Ga2SrSi2O8 feldspar by DFT (r2SCAN) -> volume per atom 14 Å³ per atom [observed: volume 13.97 Å³/atom (diffraction)]
monoclinic GaIrLa2 in P21/m by r²SCAN+rVV10 -> volume per atom 26 Å³ per atom
epsilon-Fe3Ge by DFT (r2SCAN) -> volume per atom 12 Å³ per atom [observed: volume 12.21 Å³/atom (diffraction)]
Hf3Cu2Ge3 in Cmcm by DFT (r2SCAN) -> volume per atom 16 Å³ per atom
orthorhombic SnZnMgO4 in Imma by DFT (r2SCAN) -> volume per atom 11 Å³ per atom
tetragonal OsSn8Hf7F48 in I4/mmm by r²SCAN0 -> volume per atom 21 Å³ per atom
rhombohedral Ir2NiSc4 in R-3m by DFT (r2SCAN) -> volume per atom 18 Å³ per atom
Cs8K8Pb15RhCl48 in P-1 by r²SCAN+rVV10 -> volume per atom 32 Å³ per atom
orthorhombic YSeI in Pmmn by r²SCAN+rVV10 -> volume per atom 35 Å³ per atom
monoclinic ZnLiKP2O7 in P21/c by DFT (r2SCAN) -> volume per atom 13 Å³ per atom [observed: ZnLiKP2O7 (Pmc21): volume 13.45 Å³/atom (diffraction)]
monoclinic ordered BeGeAs0.5P1.5 in C2 by r²SCANh -> volume per atom 18 Å³ per atom
Fe2V4O13 in P21/c by r²SCAN+U -> volume per atom 15 Å³ per atom [observed: volume 14.63 Å³/atom (153 K, diffraction)]
orthorhombic Hf2LiN3 in Immm by DFT (r2SCAN) -> volume per atom 11 Å³ per atom
tetragonal Zn2GeS4 in I-42m by DFT (r2SCAN) -> volume per atom 21 Å³ per atom
monoclinic Mg3SeS2 in Cc by DFT (r2SCAN) -> volume per atom 24 Å³ per atom
Mg4HgS5 in Cmc21 by r²SCAN+rVV10 -> volume per atom 23 Å³ per atom